First-principles data

crystal, space group, system, measured, theory, remark, result
rhombohedral NaLa2TaO6, No. 146, "neutral Na antisite on the La site (Na_La) (site 1 of 2), calculated in a cell of 30 atoms", -, hybrid DFT (HSE06), "doubtful: the cell, or its vacuum, may be too small for this result", computed widest band gap in the vicinity of the Fermi level 3.120 eV; computed electronic gap between occupied and empty levels 2.077 eV; maximum spin magnetic moment on a single atom 0.693 μ_B
cubic In2Ge2O7, -, "Zr substituting for In (Zr_In), 1 out of 8", undoped In2Ge2O7 (C2/m): band gap = 4.43 eV, optB88-vdW, -, computed widest band gap in the vicinity of the Fermi level 1.500 eV; computed electronic gap between occupied and empty levels 0.000 eV
ZrTiSnS6, P3m1, -, -, HSE06+D3(BJ), -, computed widest band gap in the vicinity of the Fermi level 1.242 eV; computed electronic gap between occupied and empty levels 1.242 eV
Mo2S2SeTe, -, 2D slab, -, HISS, -, computed widest band gap in the vicinity of the Fermi level 2.087 eV; computed electronic gap between occupied and empty levels 2.087 eV
monoclinic FeTeO3F, No. 14, -, -, HSE12, not the ground state, computed widest band gap in the vicinity of the Fermi level 4.058 eV; computed electronic gap between occupied and empty levels 4.058 eV; maximum spin magnetic moment on a single atom 4.218 μ_B
PtN2, Pa-3, "Sn substituting for Pt, 1 in 8", -, hybrid DFT (HSE06), -, computed widest band gap in the vicinity of the Fermi level 2.134 eV; computed electronic gap between occupied and empty levels 2.134 eV
cubic Gd3Cu3Sb4, No. 220, -, -, hybrid DFT (HSE06), -, computed widest band gap in the vicinity of the Fermi level 0.420 eV; computed electronic gap between occupied and empty levels 0.420 eV; maximum spin magnetic moment on a single atom 7.071 μ_B
trigonal In3Al3PSb5, No. 156, "neutral P antisite on the Sb site (P_Sb) (site 2 of 5), calculated in a cell of 36 atoms", -, r²SCAN0, -, computed widest band gap in the vicinity of the Fermi level 1.114 eV; computed electronic gap between occupied and empty levels 1.114 eV
ilmenite NiTiO3, No. 148, "Mn substituting for Ti (Mn_Ti), doped with 25% manganese", -, hybrid DFT (HSE06), not the ground state, computed widest band gap in the vicinity of the Fermi level 3.506 eV; computed electronic gap between occupied and empty levels 3.506 eV; M_tot per cell 11 μ_B
tetragonal Mg2SSe, No. 122, "I substituting for S (I_S), doped with 25% iodine", -, DFT-PBEsol, -, computed widest band gap in the vicinity of the Fermi level 1.938 eV; computed electronic gap between occupied and empty levels 0.000 eV
tetragonal CuHg2AlSe4, No. 82, -, -, hybrid DFT (HSE06), -, computed widest band gap in the vicinity of the Fermi level 0.867 eV; computed electronic gap between occupied and empty levels 0.867 eV
tetragonal MgCdHg2Se4, No. 121, "Ga substituting for Cd (Ga_Cd), 1 out of 4", -, hybrid DFT (HSE06), -, computed widest band gap in the vicinity of the Fermi level 0.938 eV; computed electronic gap between occupied and empty levels 0.000 eV
triclinic Hg3As2Cl2, No. 2, "neutral vacancy on the Cl sublattice (V_Cl), calculated in a cell of 35 atoms", -, HSE06+D3(BJ), doubtful, computed widest band gap in the vicinity of the Fermi level 0.880 eV
Ba2YInSe5, P21, "Te substituting for Se (next to 1 Y), 1 in 20", "undoped Ba2YInSe5 (Cmc21): band gap = 2.31 eV (powder, diffuse reflectance)", HISS, -, computed widest band gap in the vicinity of the Fermi level 2.203 eV; computed electronic gap between occupied and empty levels 2.203 eV
orthorhombic Ti3Pt2NiSi3, No. 44, "neutral vacancy on the Pt sublattice (V_Pt), calculated in a cell of 36 atoms", -, LC-ωPBE, -, computed widest band gap in the vicinity of the Fermi level 4.548 eV; computed electronic gap between occupied and empty levels 4.548 eV
CaMg2MnSe4, Fmmm, "As substituting for Se (next to 1 Ca, 4 Mg and 1 Mn), 1 in 16", -, hybrid DFT (HSE06), -, computed widest band gap in the vicinity of the Fermi level 0.992 eV; computed electronic gap between occupied and empty levels 0.657 eV; M_tot per cell 1 μ_B; maximum spin magnetic moment on a single atom 4.563 μ_B